First-principles data

Crystal, Space group, Case, Functional, Remark, Result, measured
orthorhombic silicon diselenide, "Ibam, orthorhombic", "Mn(Si) center, 1 in 12", r2SCAN+D3(BJ), -, unit-cell edge length a 5.843 angstrom; unit cell dimension b 9.766 angstrom; lattice constant c 5.869 angstrom; average distance from the dopant site to its 4 nearest neighbors 2.345 angstrom; relative change in mean atomic volume -0.455 %, -
SrRh6GeAs3, P-6m2, -, r2SCAN, -, unit-cell edge length a 7.227 angstrom; lattice constant c 3.837 angstrom, -
Au1 Rh2 Ti3, "P4/mmm, tetragonal", -, r2SCAN, -, unit-cell edge length a 2.940 angstrom; lattice constant c 10.77 angstrom, -
Ca2Pt3PdAl4, P-4m2, "Ag substituting for Pt (4-fold site), 1 in 12", r2SCAN, -, unit-cell edge length a 4.317 angstrom; lattice constant c 10.11 angstrom; average distance from the dopant site to its 4 nearest neighbors 2.590 angstrom; relative change in mean atomic volume 0.708 %, -
hexagonal CsAlF4, P-62m, -, HSE06, -, unit-cell edge length a 9.578 angstrom; lattice constant c 3.728 angstrom, "a = 9.5, c = 3.713 Å (CsCrF4 type)"
Hf2 Mg2 Pt3, "R-3m, rhombohedral", "Ta(Hf) center, 1 in 8", r2SCAN, -, unit-cell edge length a 4.582 angstrom; lattice constant c 21.76 angstrom; average distance from the dopant site to its 13 nearest neighbors 2.990 angstrom; relative change in mean atomic volume -0.414 %, -
Ge1 Li1 Lu1 Pd1, "F-43m, cubic", -, r2SCAN, -, unit-cell edge length a 6.398 angstrom, -
ordered SnS1.5Se0.25Te0.25, "Cm, monoclinic", "Sb(Sn) center (next to 5 S and 1 Te), 1 in 8", r2SCAN, -, unit-cell edge length a 12.88 angstrom; unit cell dimension b 7.687 angstrom; lattice constant c 7.507 angstrom; average distance from the dopant site to its 6 nearest neighbors 2.707 angstrom; relative change in mean atomic volume 0.322 %, -
Sr3Au9Ag2, C2/m, -, r2SCAN, -, unit-cell edge length a 14.51 angstrom; unit cell dimension b 9.918 angstrom; lattice constant c 4.586 angstrom, -
In2S3, R-3c, -, PBEsol, -, unit-cell edge length a 6.573 angstrom; lattice constant c 17.61 angstrom, "a = 6.561, c = 17.57 Å (diffraction)"
gallium(III) sulfide, "Cm, monoclinic", -, PBEsol, -, unit-cell edge length a 15.95 angstrom; unit cell dimension b 3.650 angstrom; lattice constant c 8.912 angstrom; density 3.325 g/cc; mean distance to the closest neighbouring atom 2.240 angstrom; β angle of the conventional unit cell 114.9 °, Ga2S3 (Cc): density = 3.7 g/cm³
Sc2Te, I4/mmm, -, r2SCAN, -, unit-cell edge length a 4.108 angstrom; lattice constant c 16.11 angstrom; density 5.316 g/cc; mean distance to the closest neighbouring atom 2.924 angstrom; average nearest-neighbor distance around Te (CN = 9) 2.996 angstrom, -
Cs2LiBi, Cmcm, -, r2SCAN, -, unit-cell edge length a 11.88 angstrom; unit cell dimension b 9.023 angstrom; lattice constant c 6.878 angstrom, -
Ag1 Mg3 Rh1, "C2/c, monoclinic", "In(Mg) center (next to 2 Ag, 9 Mg and 3 Rh), 1 in 18", r2SCAN, -, unit-cell edge length a 4.594 angstrom; unit cell dimension b 16.30 angstrom; lattice constant c 4.600 angstrom; average distance from the dopant site to its 14 nearest neighbors 3.061 angstrom; relative change in mean atomic volume 0.186 %, -
Cs2 Er1 F6 Na1, "I4/mmm, tetragonal", "K(Cs) center, 1 in 6", PBEsol, not the ground state, unit-cell edge length a 6.333 angstrom; lattice constant c 8.958 angstrom; average distance from the dopant site to its 12 nearest neighbors 3.127 angstrom; relative change in mean atomic volume -1.200 %, -
K2 Ni3 S4, "Fddd, orthorhombic", -, r2SCAN, -, unit-cell edge length a 5.717 angstrom; unit cell dimension b 10.01 angstrom; lattice constant c 26.12 angstrom; density 3.401 g/cc; mean distance to the closest neighbouring atom 2.450 angstrom; minimum distance between any two atoms 2.193 angstrom, "a = 5.723, b = 10.04, c = 26.059 Å (diffraction, on the paper's own axes)"
Ge2 Sb1 Se3 Y6, "P-1, triclinic", "S(Se) center (site 2 of 2), 1 in 12", r2SCAN, -, unit-cell edge length a 4.171 angstrom; unit cell dimension b 8.357 angstrom; lattice constant c 9.311 angstrom; average distance from the dopant site to its 6 nearest neighbors 2.965 angstrom; relative change in mean atomic volume -0.410 %, -
TaIr, Pmma, "Ti substituting for Ir (site 1 of 2), 1 in 12", r2SCAN, -, unit-cell edge length a 13.83 angstrom; unit cell dimension b 2.895 angstrom; lattice constant c 4.794 angstrom; average distance from the dopant site to its 12 nearest neighbors 2.869 angstrom; relative change in mean atomic volume 0.829 %, -
InGa3TeS3, P3m1, "Zn substituting for Ga (site 1 of 3), 1 in 12", r2SCAN+D3(BJ), -, unit-cell edge length a 3.781 angstrom; lattice constant c 15.86 angstrom; average distance from the dopant site to its 4 nearest neighbors 2.394 angstrom; relative change in mean atomic volume -1.422 %, -
Mg12 Nd1, "C2/m, monoclinic", -, PBEsol, -, unit-cell edge length a 11.83 angstrom; unit cell dimension b 10.24 angstrom; lattice constant c 5.916 angstrom, -
N7 Ta3 W4, "P-6m2, hexagonal", "C(N) center (site 4 of 4), 14.3% C", r2SCAN, -, unit-cell edge length a 2.905 angstrom; lattice constant c 20.07 angstrom; average distance from the dopant site to its 6 nearest neighbors 2.200 angstrom; relative change in mean atomic volume 0.480 %, -
ordered Sn0.5Si3.5C, "Cm, monoclinic", -, r2SCAN, -, unit-cell edge length a 11.99 angstrom; unit cell dimension b 3.625 angstrom; lattice constant c 8.908 angstrom, -
Rh4 Y3 Zr1, "P4/mmm, tetragonal", -, r2SCAN, -, unit-cell edge length a 3.351 angstrom; lattice constant c 13.83 angstrom, -
Pb6 S1 Se1 Te4, "P1, triclinic", "Al(Pb) center (next to 2 S and 4 Te), 1 in 18", r2SCAN, -, unit-cell edge length a 4.520 angstrom; unit cell dimension b 9.162 angstrom; lattice constant c 10.00 angstrom; relative change in mean atomic volume -0.412 %, -